Simulation summary

Au$_2$CdO$_4$ in I4$_1$/a, no. 88; r²SCAN; volume per atom 12.7 Å3/atom
Zr2SiSb3 in P-4m2; r²SCAN; volume per atom 22.2 Å3/atom
CsHfF5 in P4/mmm; r²SCAN; volume per atom 21.6 Å3/atom
spinel Rh$_2$ZnO$_4$; r²SCAN; volume per atom 11.1 Å3/atom; vs lab value: volume 11.12 Å³/atom (diffraction)
rock-salt CdSe; HSE06+D3; volume per atom 21.9 Å3/atom; vs lab value: CdSe (P63mc): volume 28.05 Å³/atom (diffraction)
Pt$_3$Li$_5$Sb$_4$ in P$\bar{4}$3m, no. 215; r²SCAN; volume per atom 19.8 Å3/atom
Au$_2$BaSi$_2$ in I4/mmm, no. 139; PBEsol; volume per atom 20.6 Å3/atom
Sn$_2$P$_2$S$_6$ in R$\bar{3}$, no. 148; optB86b-vdW; volume per atom 24.0 Å3/atom; vs lab value: Sn2P2S6 (P21/c): volume 22.66 Å³/atom (diffraction)
Pd$_2$KP$_2$ in P4/mmm, no. 123; r²SCAN; volume per atom 21.2 Å3/atom
ScSF in C2/m, no. 12; r2SCAN+D4; volume per atom 17.6 Å3/atom
Rb2K5BH4 in I-4m2; PBEsol; volume per atom 43.7 Å3/atom
NiNbTe$_2$ in Pmna, no. 53; r²SCAN; volume per atom 23.8 Å3/atom
CaS$_2$C$_2$N$_2$ in C2/m, no. 12; r²SCAN; volume per atom 18.3 Å3/atom; vs lab value: CaS2C2N2 (C2/c): volume 17.37 Å³/atom (diffraction)
Ni$_2$YNaO$_4$ in P4/mmm, no. 123; r²SCAN; volume per atom 11.1 Å3/atom
TiNiTe$_5$ in Cmcm, no. 63, non-spin-polarized; r2SCAN+rVV10; volume per atom 25.9 Å3/atom
antiperovskite InNi$_3$C; r²SCAN; volume per atom 11.3 Å3/atom